WC gives ZnIn2 (I4/mcm) a theoretical band gap Eg of 0.0 eV.

r²SCAN+D3(BJ)-ATM predicts that CdS (R3m) has a frequency of the lowest Γ-point optical mode (negative values denote imaginary frequencies) of 37.53 cm^-1, an average high-frequency dielectric constant of 5.426 and a long-wavelength refractive index n∞ averaged over polarisation directions of 2.329. Measurements on CdS (greenockite, P63mc) find a refractive index of 2.506 (at 589 nm, anisotropic crystal). Measurements on CdS (wurtzite, P63mc) find an electronic permittivity of 5.2 (averaged).

PET-OMAD-S (machine-learned potential) predicts that TaAu (P4/nmm) (uniaxial strain ε = +1.2% along [100]) has a frequency of the lowest Γ-point optical mode (negative values denote imaginary frequencies) of 52.09 cm^-1.

MACE-MPA-0 (machine-learned potential) gives AgGaTe2O8 (C2/m) (using the AgInTe2O8 cell parameters) a frequency of the lowest Γ-point optical mode (negative values denote imaginary frequencies) of 35.16 cm^-1.

r2SCAN gives FeRu3Al8 (Immm) an average bond length from Fe to its 14 closest atoms of 2.746 Å.

PBEsol predicts that InB3N4 (Cm) ((001)-plane biaxial strain: -0.5%) has a theoretical band gap Eg of 0.6 eV.

PBEsol gives Sc3NiCu2 (Cmmm) (+3% biaxial strain in the (001) plane, other dimensions held) (remark: doubtful: two programs disagree under PBEsol) an elastic strain energy of 19.73 meV per atom.

PBEsol gives LaIrCo2 (R-3m) (using the LaFeCo2 cell parameters) a net magnetic moment μ of 0.4 μ_B/atom.

HISS predicts that Ge3C (R-3m) ((0001) biaxial strain, ε∥ = +2.4%, ε⊥ = 0) has an average DOS within approximately ±0.2 eV of the Fermi level of 0.050 states/eV per atom, an elastic strain energy of 15.44 meV per atom and a ⟨σ∥⟩ (tension positive) of 5.794 GPa.

r2SCAN gives chalcopyrite ZnSiP2 (I-42d) (uniaxial strain ε = -2% along [110]) (remark: without LO-TO splitting) a maximum zone-center phonon frequency (no LO-TO splitting) of 495 cm^-1. In the lab, unstrained ZnSiP2 (I-42d) shows a highest zone-centre phonon of 494 cm⁻¹ (optical phonon spectroscopy).

PBEsol predicts that MnCo4InGa2 (Pmmm) has a vL (polycrystal) of 5.438 km/s, a polycrystalline transverse sound velocity of 2.687 km/s and a Debye temperature derived from elastic moduli of 390.3 K.

HSE06 predicts that BaPd (R-3m) (remark: doubtful) has an average DOS within approximately ±0.2 eV of the Fermi level of 0.389 states/eV per atom and an average electron speed at the Fermi level of 3.908 10⁵ m/s.

PBEsol+D3(BJ) predicts that Cs2Na3AgF6 (C2) (remark: doubtful: it includes the strain energy of another functional's geometry) has a formation energy per atom of -2.4 eV atom⁻¹.

r2SCAN predicts that CaCo2SiP (Fmm2) has a volume of 14 Å^3/atom.

OFR2 gives Ba2SrZr3O9 (P3m1) (remark: doubtful) a formation energy per atom of -3.4 eV atom⁻¹.

HSE06 gives AlGaN2 (P3m1) (3 + 3 superlattice) a theoretical band gap Eg of 3.9 eV.

BEEF-vdW predicts that Nb4GaSi (I422) has a volume of 17 Å^3/atom.

PET-MAD-S 1.6 (machine-learned potential) gives MgPb4Se5 (R3m) a formation energy per atom of -0.7 eV atom⁻¹.

HSE06 gives In2AlGaAs2Sb2 (Pm) a volume of 29 Å^3/atom.

HSE06+D3(BJ) predicts that Br2ICl (C2/m) (remark: doubtful: it relaxed to a cell whose proportions differ from the given one's by over 8%) has a compression modulus of 11 GPa.

r2SCAN predicts that In2MnZnF6 (Fm-3m) ((110)-plane biaxial strain: -2%) has a net magnetic moment μ of 0.5 μ_B/atom.

rVV10 predicts that W2Ta3 (C2/m) has an average DOS within approximately ±0.2 eV of the Fermi level of 0.837 states/eV per atom.

MGGAC gives LaPtGe3 (I4mm) (+3% [001] uniaxial strain, lateral dimensions fixed) an average DOS within approximately ±0.2 eV of the Fermi level of 0.243 states/eV per atom.

PBEsol gives MgZn2N2 (P-3m1) ((0001)-plane biaxial strain: +1%) an elastic strain energy of 1.514 meV per atom and a ⟨σ∥⟩ (tension positive) of 2.819 GPa.